DFT results

| formula | symmetry | observed | method | result |
|---|---|---|---|---|
| Ga2MoO5 | P2/c | - | r2SCAN meta-GGA | atomic volume 10.6 Å³/atom |
| PtCuSe2 | P3m1 | - | r2SCAN+rVV10 | net spin moment 0.00 Bohr magnetons per atom |
| Ti8Si | Pca21 | - | r2SCAN meta-GGA | maximum local magnetic moment 0.48 μB; saturation magnetisation μ_0M_s 0.00 T; absolute spin polarisation at the Fermi level 0.00 %; lowest energy among non-FM spin configurations, referenced to FM -5 meV per magnetic atom |
| cuprous ferrite | I41/amd | CuFeO2 (delafossite, rhombohedral, R-3m): saturation moment per atom = 1.25 μB (powder, in a saturating field, 8 K, pulsed-field magnetization) | r2SCAN+U | net spin moment 0.00 Bohr magnetons per atom |